At the DFT-HSE06 level, ZrTa2Fe3 in P4/mmm (remark: doubtful) shows a volume of 16.1 Å³/atom. According to r2SCAN+SOC, A15 SnV₃ in Pm-3n ((111) in-plane biaxial strain of -1%) has a volume of 15.0 Å³/atom. Experimentally, unstrained SnV3 (Pm-3n) has a volume of 15.39 Å³/atom (diffraction). According to DFT-r2SCAN, VNbTaN₃ in P3m1 ((0001) in-plane biaxial strain of +1%) has a volume of 10.3 Å³/atom. At the SCAN+rVV10 level, Cs₂GeClBr₃ in Immm shows a volume of 36.4 Å³/atom. At the DFT-r2SCAN level, FeSe₄ in C2/m shows a volume of 20.4 Å³/atom. According to DFT-PBEsol, Hg₂Cd₃S₄Se in Imm2 has a volume of 20.6 Å³/atom. At the DFT-r2SCAN level, SnCuFe in Cmcm shows a volume of 15.2 Å³/atom. At the rVV10 level, C₁₀H₆Te₂ in P-1 ((001) in-plane biaxial strain of -2.4%) shows a volume of 12.1 Å³/atom. In the lab, unstrained C10H6Te2 (P-1) shows a volume of 13.11 Å³/atom (298 K, diffraction). According to DFT-r2SCAN, GaPd₂Pt in P4/mmm has a volume of 14.8 Å³/atom. According to DFT-r2SCAN, WLiAgO₄ in C2 (I-4 configuration) has a volume of 15.8 Å³/atom. At the rVV10 level, C₆H₈B₂Te₄ in P-1 (at 0.5 GPa) shows a volume of 15.5 Å³/atom. At the MACE-MPA-0 (machine-learned potential) level, ErBaP₂O₈ in P-3m1 shows a volume of 16.7 Å³/atom. At the rev-vdW-DF2 level, SnHfSe₄ in P-3m1 ((0001) in-plane biaxial strain of +1%) shows a volume of 26.1 Å³/atom. According to PET-OMAD-S (machine-learned potential), AlWSe₄ in Pmmm has a volume of 21.6 Å³/atom. At the DFT-PBEsol level, Pb₃La₄ in R-3 shows a volume of 32.9 Å³/atom. Experiment gives Pb3La4 (I-43d) a volume of 33.81 Å³/atom (diffraction). According to r2SCAN+D3(BJ), TiHfS₄ in P-3m1 has a volume of 20.7 Å³/atom.